Calculated properties

- Cl3Gd2N (P-1): HSE calculated smallest valence-to-conduction band separation at the same k-point 4.44 eV
- YSb3Se6 (R3m): HSE calculated smallest valence-to-conduction band separation at the same k-point 0.84 eV, calculated energy gap including spin-orbit interaction 0.72 eV
- H2LiPSe2 (C2/m): HSE calculated smallest valence-to-conduction band separation at the same k-point 2.51 eV
- BiAl(BO3)2 (R-3): HSE calculated smallest valence-to-conduction band separation at the same k-point 5.80 eV
- Ba3Lu4O9 (R32): HSE calculated smallest valence-to-conduction band separation at the same k-point 4.70 eV; vs expt.: Ba3Lu4O9 (R3): band gap 5.64 eV (powder, diffuse reflectance)
- O4Sc2Sr (Cmcm): HSE calculated smallest valence-to-conduction band separation at the same k-point 4.58 eV
- chalcopyrite As2BeSi: HSE06+D3 calculated smallest valence-to-conduction band separation at the same k-point 1.56 eV, calculated energy gap including spin-orbit interaction 1.45 eV, mass per unit volume 4.28 g/cm^3, energy relative to the most stable decomposition products -117 meV per atom
- CuPrSe3Sr (Pnma): HSE (remark: 4f levels left out) calculated smallest valence-to-conduction band separation at the same k-point 1.82 eV, calculated energy gap including spin-orbit interaction 1.76 eV
- SrMo2O5(SeO3)2 (P-1): HSE calculated smallest valence-to-conduction band separation at the same k-point 3.77 eV, calculated energy gap including spin-orbit interaction 3.68 eV
- ordered Sb2Te1.5Se1.5 (Cm): HSE calculated smallest valence-to-conduction band separation at the same k-point 0.35 eV
- ordered Sb2Se2.25S0.75 (P-1): HSE calculated smallest valence-to-conduction band separation at the same k-point 1.57 eV
- O6Si2Sn (C2/c): HSE calculated smallest valence-to-conduction band separation at the same k-point 5.31 eV
- orthorhombic Al2Mo3O12: HSE calculated smallest valence-to-conduction band separation at the same k-point 5.34 eV, calculated energy gap including spin-orbit interaction 5.28 eV
- LaLi3P2 (P-3m1): HSE calculated smallest valence-to-conduction band separation at the same k-point 1.46 eV, calculated energy gap including spin-orbit interaction 1.01 eV
- BeCdP4Sn2 (I-4): HSE calculated smallest valence-to-conduction band separation at the same k-point 1.59 eV, calculated energy gap including spin-orbit interaction 1.55 eV
- CeN2Sr (R-3m): HSE calculated smallest valence-to-conduction band separation at the same k-point 2.10 eV, calculated energy gap including spin-orbit interaction 2.02 eV